DFT results

ordered Mg₀.₂₅Zn₀.₇₅Se₀.₇₅Te₀.₂₅ (Amm2), +3% (001) biaxial strain, out-of-plane dimension fixed by r2SCAN => ε_s 9.9
Al₂Ru (I4/mmm) by r2SCAN => cell length a 3.123 Å, c 8.441 Å, density 6.255 g/cc, mean nearest-neighbour distance 2.584 Å, distance from aluminum to the closest atom in its first coordination shell 2.584 Å, d_max from Al to its first coordination shell 3.123 Å [experimental value: Al2Ru (Fddd): density = 6.206 g/cm³ (X-ray)]
GaCdSbS (R3m) by PET-MAD-S 1.6 (machine-learned potential) (remark: without LO-TO splitting) => highest Γ-point phonon frequency 292 cm⁻¹
SnMgCuAgTe₄ (I-4) by MACE-MPA-0 (machine-learned potential) => C44 17.19 GPa, Voigt-Reuss-Hill Poisson ratio ν_VRH 0.351, polycrystalline longitudinal sound velocity 3.211 km/s, v_t (polycrystal) 1.537 km/s, Debye characteristic temperature from elastic data 161.1 K
Hg6ZnS2Se5 (R3m) by PBEsol (remark: without LO-TO splitting) => highest Γ-point phonon frequency 259 cm⁻¹
MgCdGe2As4 (I-4) by SCAN => calculated minimum vertical band gap 0.594 eV
Al₂ZnZr (P4/mmm) by SCAN+rVV10 => near-Fermi-level density of states (DOS, window half-width ≈ 0.2 eV) 0.241 states/eV per atom
SnCdO₃ (R3c) by HSE06 => calculated energy band gap 2.47 eV [experimental value: SnCdO3 (Pnma): band gap = 3.0 eV (powder)]
Li3LuAs2 (P-3m1) by PBEsol => enthalpy of formation -0.97 eV/atom
CdZnTe2 (R3m), +6.75% shear strain between [1-100] and [0001] by PET-MAD-S 1.6 (machine-learned potential) => total energy per atom referenced to zero strain 6.398 meV per atom, shear stress component 0.953 GPa
GaHg₂AgSe₂S₂ (Fmm2) by BLYP => enthalpy of mixing ΔH_mix from the I-42m end members AgHg₂GaSe₄ and AgHg₂GaS₄ 5.876 meV per atom
calcite-type MgCO₃ by r²SCAN+D4 => calculated minimum vertical band gap 6.304 eV
Pb₂BO₃Br (P321) by PBEsol => C33 37.22 GPa, C44 13.21 GPa, Voigt-Reuss-Hill Poisson ratio ν_VRH 0.300, polycrystalline longitudinal sound velocity 2.865 km/s, v_t (polycrystal) 1.532 km/s, Debye characteristic temperature from elastic data 186.8 K
ordered Rb₀.₅Cs₀.₅ScTe₂ (P-6m2) by LDA => lowest Γ-point phonon frequency excluding acoustic modes (imaginary reported as negative) 34.60 cm⁻¹
ordered CdS₀.₂₅Se₀.₅Te₀.₂₅ (P-4m2), external pressure of 2 GPa by PBEsol+D3(BJ)-ATM => lowest Γ-point phonon frequency excluding acoustic modes (imaginary reported as negative) 20.95 cm⁻¹
NaZnSb (F-43m) by WC => enthalpy of formation -0.15 eV/atom
Ag₂AcBS₄ (I222), -3.6% [100] uniaxial strain by HSE06 => calculated minimum vertical band gap 1.570 eV
WRe₂V₃P₆ (P-31m) by PBEsol+DMFT => largest local d moment surviving at long times in the paramagnet 0.201 μ_B, instantaneous d-shell moment (maximum over sites) 1.843 μ_B, mass enhancement m*/m 1.168
RbAlPH (P63mc), -3% biaxial strain in the (0001) plane by LDA => volume 19.8 A^3/atom
Ni₂LaSbAs (Cmcm) by PET-OMat-S (machine-learned potential) => enthalpy of formation -0.74 eV/atom
Ag₄NaBr₅ (I4/mmm), -0.8% (001) biaxial strain by vdW-DF-C09 => total energy per atom referenced to zero strain 0.874 meV per atom, average in-plane normal stress (+ tensile, − compressive) -0.771 GPa
AlInMgO₄ (R3m) by MACE-MPA-0 (machine-learned potential) => C44 72.91 GPa, Voigt-Reuss-Hill Poisson ratio ν_VRH 0.311, polycrystalline longitudinal sound velocity 7.163 km/s, v_t (polycrystal) 3.752 km/s, Debye characteristic temperature from elastic data 553.0 K
ordered Mg₀.₂Zn₀.₈Se₀.₆Te₀.₄ (Cm), -2% (001) biaxial strain by HSE12s => calculated minimum vertical band gap 2.315 eV
GaCl2I (C2/m) by MACE-MPA-0+D3(BJ) (machine-learned potential) => lowest Γ-point phonon frequency excluding acoustic modes (imaginary reported as negative) 35.85 cm⁻¹